SevenNet-l3i5 (machine-learned potential) predicts that iridarsenite (iridium diarsenide) has an atomic volume of 18 Å³ per atom. Experimentally, it has a volume of 17.34 Å³/atom (diffraction).